{"formula": "sodium oxide", "sg": "Fm-3m", "xc": "HSE06+D3", "computed band gap [eV]": 3.82}
{"formula": "Ta4AlC3", "sg": "P63/mmc", "xc": "vdW-DF2", "formation energy [eV per atom]": -0.38}
{"formula": "spinel tricobalt tetroxide", "xc": "r2SCANh", "formation energy [eV per atom]": -1.50, "expt.": "formation enthalpy -892 kJ/mol (cubic)"}
{"formula": "rock-salt magnesium sulfide", "xc": "optB88-vdW", "TO phonon at Γ [cm⁻¹]": 228, "expt.": "zone-centre TO phonon 251 cm⁻¹ (NaCl type)"}
{"formula": "Na3VB6O13", "sg": "P212121", "xc": "optB86b-vdW", "volume [Å³ per atom]": 10.6, "expt.": "volume 10.77 Å³/atom (273 K, diffraction)"}
{"formula": "pyrite-type rhodium diselenide", "xc": "HSEsol", "magnetic moment [μB per atom]": 0.00}
{"formula": "B1 rubidium chloride", "xc": "r2SCANh", "TO phonon at Γ [cm⁻¹]": 117, "expt.": "zone-centre TO phonon 120.5 cm⁻¹ (NaCl type, infrared absorption)"}
{"formula": "Cs2Ag2TiS4", "sg": "P4_2/mcm", "case": "after r2SCAN+rVV10 structural relaxation", "xc": "LC-ωPBE", "computed band gap [eV]": 6.88, "expt.": "optical gap 2.44 eV (at an unstated temperature, from optical measurements)"}
{"formula": "Sn2P2Se6", "sg": "P21/c", "case": "on the r2SCAN+rVV10 structure", "xc": "r2SCAN0", "computed band gap [eV]": 2.51, "expt.": "band gap 1.73 eV (single crystal)"}
{"formula": "Zr5Ge3", "sg": "P63/mcm", "xc": "optB88-vdW", "volume [Å³ per atom]": 19.9}
{"formula": "zinc-blende copper(I) chloride", "xc": "r²SCAN", "remark": "from a repeat of the vibrations alone", "TO phonon at Γ [cm⁻¹]": 153, "expt.": "zone-centre TO phonon 165 cm⁻¹ (γ)"}
{"formula": "smithsonite (ZnCO3)", "sg": "R-3c", "xc": "HSEsol", "computed least direct gap [eV]": 6.84}
{"formula": "cubic silver(I) tungstate", "xc": "vdW-DF-cx", "lattice constant a [Å]": 9.307, "expt.": "a = 9.35 Å (powder)"}
{"formula": "CsSbSe2", "sg": "P2_1/c", "xc": "r2SCAN, corrected for spin-orbit coupling", "formation energy [eV per atom]": -0.84}
{"formula": "marcasite-type ruthenium diantimonide", "xc": "r2SCAN0", "formation energy [eV per atom]": -0.51, "expt.": "formation enthalpy -50.4 kJ/mol, or -0.174 eV per atom (give or take 0.016, by direct synthesis calorimetry)"}
{"formula": "Pb5(PO4)3Cl", "sg": "P63/m", "xc": "r2SCAN, corrected for spin-orbit coupling", "computed band gap [eV]": 3.41}
{"formula": "Tl2BiP2S7", "sg": "C2/c", "xc": "r2SCAN+rVV10", "computed least direct gap [eV]": 2.40}
{"formula": "jalpaite Ag3CuS2", "xc": "r2SCANh", "computed band gap [eV]": 1.04, "expt.": "band gap 1.05 eV (tetragonal, 298 K, direct, approximate value)"}
{"formula": "CeCo3B2", "sg": "P6/mmm", "xc": "revPBE", "formation energy [eV per atom]": -0.47}
{"formula": "iridium disulfide", "sg": "Pnma", "xc": "BLYP", "volume [Å³ per atom]": 18.2, "expt.": "volume 16.54 Å³/atom (diffraction)"}
{"formula": "Bi4O3(BO3)2", "sg": "P2_1/c", "case": "after r2SCAN+rVV10 structural relaxation", "xc": "r²SCAN", "electronic permittivity": 5.06}
{"formula": "KAg2SbS4", "sg": "I-42m", "case": "after r2SCAN+rVV10 structural relaxation", "xc": "r2SCAN0", "computed least direct gap [eV]": 2.95}
{"formula": "erbium disilicide", "sg": "P6/mmm", "xc": "vdW-DF2", "lattice constant a [Å]": 4.186, "lattice constant c [Å]": 3.983, "expt.": "a = 3.79, c = 4.085 Å (AlB2 type)"}
{"formula": "antiferroelectric orthorhombic lead hafnate", "xc": "HSEsol", "volume [Å³ per atom]": 13.8, "expt.": "volume 13.97 Å³/atom (diffraction)"}